Simulation summary

PBEsol gives Al3GaC2O2 [Fmm2, #42] (under uniaxial strain of +1.6% in the [010] direction) (remark: without LO-TO splitting) a highest-frequency Γ mode without LO–TO splitting of 802 cm-1.
r2SCAN predicts that cobalt distannide (CoSn2) [I4/mcm, #140] (under uniaxial strain of +1.2% in the [100] direction) (remark: without LO-TO splitting) has a highest-frequency Γ mode without LO–TO splitting of 224 cm-1.
PBEsol gives La4N2S3 [C2/c, #15] (under uniaxial strain of -3% in the [010] direction) (remark: without LO-TO splitting) a highest-frequency Γ mode without LO–TO splitting of 539 cm-1.
r2SCAN gives Ti2Co [I4/mmm, #139] (remark: without LO-TO splitting) a highest-frequency Γ mode without LO–TO splitting of 342 cm-1.
HSE06 predicts that chalcostibite copper antimony disulphide (remark: without LO-TO splitting) has a highest-frequency Γ mode without LO–TO splitting of 349 cm-1. When CuSbS2 (chalcostibite, Pnma) is measured, the highest zone-centre phonon is 335 cm⁻¹ (film, Raman).
SevenNet-0 (machine-learned potential) gives Zr3CN [R32] (remark: without LO-TO splitting) a highest-frequency Γ mode without LO–TO splitting of 535 cm-1.
SevenNet-l3i5+D3(BJ) (machine-learned potential) gives ScSeF [C2/m] (remark: without LO-TO splitting) a highest-frequency Γ mode without LO–TO splitting of 320 cm-1.
PBEsol predicts that Cu2In [Cmcm] (+1.5% biaxial strain in the (001) plane) (remark: without LO-TO splitting) has a highest-frequency Γ mode without LO–TO splitting of 228 cm-1.
SevenNet-0 (machine-learned potential) predicts that AZTS (Ag2ZnSnS4) [I-4, #82] (remark: without LO-TO splitting) has a highest-frequency Γ mode without LO–TO splitting of 294 cm-1.
AM05 predicts that Ca2PdAu [Fm-3m, #225] (+1% biaxial strain parallel to (110)) (remark: without LO-TO splitting) has a highest-frequency Γ mode without LO–TO splitting of 214 cm-1.
PBEsol gives HfNiZn2 [F-43m, #216] (remark: without LO-TO splitting) a highest-frequency Γ mode without LO–TO splitting of 208 cm-1.
PET-MAD-S 1.6 (machine-learned potential) gives AgCuCdSnSeS3 [P1] (+3% biaxial strain in the (010) plane, other dimensions held) (remark: without LO-TO splitting) a highest-frequency Γ mode without LO–TO splitting of 281 cm-1.